| Formula | Symmetry | experiment | Functional | Polycrystalline shear modulus G [GPa] | Young's modulus (isotropic average) [GPa] | Isotropic Poisson's ratio | C11 [GPa] | C12 [GPa] | C13 [GPa] |
|---|---|---|---|---|---|---|---|---|---|
| 211 MAX phase Nb2AlC | - | shear modulus 117 GPa (polycrystal, ultrasonic speeds of sound), Young's modulus 286 GPa (polycrystal, ultrasonic speeds of sound), Poisson's ratio 0.21 (polycrystal, ultrasonic speeds of sound) | OFR2 | 118 | 292 | 0.238 | 322 | 104 | 127 |
| rock-salt TbN | - | - | vdW-DF3-opt2 | 128 | 307 | 0.200 | 360 | 75.2 | 75.2 |
| pyrite FeS2 | No. 205 | shear modulus 125.7 GPa (295 K, Voigt-Reuss-Hill average of measured elastic constants), Young's modulus 299.9 GPa (pyrite), Poisson's ratio 0.15 (pyrite), C11 381.8 GPa (pyrite, single crystal, 298 K), C12 31 GPa (single crystal, ultrasonic) | HSE06+D3 | 154 | 344 | 0.118 | 417 | 16.8 | 16.8 |
| trippkeite (CuAs2O4) | - | - | r²SCANh | 18.5 | 47.4 | 0.282 | 35.8 | 28.1 | 18.1 |
| AuGa2 | Fm-3m | - | RPBE | 16.6 | 45.5 | 0.373 | 73.8 | 52.4 | 52.4 |
| cubic BaSnO3 | - | shear modulus 99.9 GPa (cubic, ceramic), Young's modulus 244 GPa (cubic, ceramic), Poisson's ratio 0.22 (ceramic, 298 K, 95% dense, derived from measured E and G) | vdW-DF3-opt2 | 96.3 | 237 | 0.230 | 276 | 81.4 | 81.4 |
| monoclinic CePO4 | - | shear modulus 58 GPa (polycrystal), Young's modulus 150 GPa (polycrystal) | hybrid DFT (HSE06) | 53.7 | 139 | 0.297 | 249 | 74.0 | 73.8 |
| cubic KNbO3 | - | C11 255 GPa (cubic perovskite), C12 80 GPa (cubic perovskite) | RPBE | 109 | 267 | 0.226 | 350 | 69.3 | 69.3 |